Computed values

1. Hf$_{3}$PtS$_{8}$ [P2/m]: HSE06@PBE calculated E$_{gap}$ 1.62 eV
2. B2NSb [P3m1], +2% biaxial strain in the (0001) plane: PBE+SOC calculated E$_{gap}$ 0.00 eV
3. rubidium chloride [Fm$\bar{3}$m], using the RbBr cell parameters: HSE06@PBE calculated E$_{gap}$ 5.92 eV [experiment: unstrained RbCl (rocksalt, Fm-3m): band gap 8.2 eV (80 K, direct, Γ15(3/2)-Γ1 interband threshold, optical absorption)]
4. ordered Cd$_{0.5}$Zn$_{0.5}$Cl$_{2}$ [P2/m]: HSE06@PBE calculated E$_{gap}$ 5.02 eV
5. ordered W$_{0.5}$Mo$_{0.5}$Se$_{2}$ [P$\bar{6}$m2], under biaxial strain of +0.8% in the (0001) plane: PBE0@PBE calculated E$_{gap}$ 1.84 eV [experiment: W0.5Mo0.5Se2 (monolayer, P63/mmc): optical gap 1.65 eV (monolayer, 12 K, photoluminescence)]
6. YScN2 [P4/mmm]: hybrid DFT (HSE06) calculated E$_{gap}$ 0.96 eV
7. Zr$_{2}$VRu$_{3}$Si$_{3}$ [Amm2]: SCAN calculated E$_{gap}$ 0.00 eV
8. NbPbSi$_{2}$Ge$_{4}$ [Pm]: DFT (PBE) calculated E$_{gap}$ 0.00 eV
9. Mn2HfTiO6 [R3], +1% biaxial strain in the (0001) plane: hybrid DFT (HSE06) calculated E$_{gap}$ 2.79 eV
10. SnMoO$_{5}$ [Pm]: DFT (PBEsol) calculated E$_{gap}$ 0.56 eV
11. Pb$_{2}$HfZrO$_{6}$ [P4/mmm]: r2SCAN+rVV10 calculated E$_{gap}$ 2.85 eV
12. AlBN$_{2}$ [P3m1]: optB88-vdW calculated E$_{gap}$ 0.00 eV
13. germanium(IV) nitride [I$\bar{4}$3d]: HSE06@PBE calculated E$_{gap}$ 3.33 eV
14. Nb$_{2}$WGe$_{6}$ [C222]: RPBE calculated E$_{gap}$ 0.00 eV
15. RuCu$_{2}$Al$_{6}$ [I4/mmm], at a pressure of 1.5 GPa: DFT-LDA calculated E$_{gap}$ 0.00 eV
16. Ga$_{2}$PN [P$\bar{4}$m2]: r2SCAN0 calculated E$_{gap}$ 2.20 eV
17. Hf$_{2}$GeSiO$_{8}$ [Cmm2]: PBE0@PBE calculated E$_{gap}$ 5.17 eV
18. Sr2HfZrN4 [C2/m]: DFT (PBE) calculated E$_{gap}$ 0.25 eV
19. IrCo3GeSi3 [R3]: DFT-LDA calculated E$_{gap}$ 0.00 eV
20. hexagonal CsMgCl3 [P63/mmc], -3.6% biaxial strain in the (0001) plane: HSE06@PBE calculated E$_{gap}$ 6.65 eV [experiment: unstrained CsMgCl3 (P63/mmc): band gap 8.5 eV]
21. BaMoO$_{3}$ [Pm$\bar{3}$m], using the BaBiO$_{3}$ cell parameters: DFT (PBEsol) calculated E$_{gap}$ 0.00 eV
22. BaAl2HfO6 [P4/mmm], at 1.5 GPa: DFT (PBE) calculated E$_{gap}$ 2.11 eV
23. trimagnesium diarsenide [Pn$\bar{3}$m], using the Mg$_{3}$P$_{2}$ cell parameters: HSE06@PBE calculated E$_{gap}$ 1.52 eV [experiment: unstrained Mg3As2 (cubic, Ia-3): band gap 2.6 eV]
24. Pb$_{2}$CoZnS$_{4}$ [P4/mmm], at a pressure of 3 GPa: BLYP calculated E$_{gap}$ 0.00 eV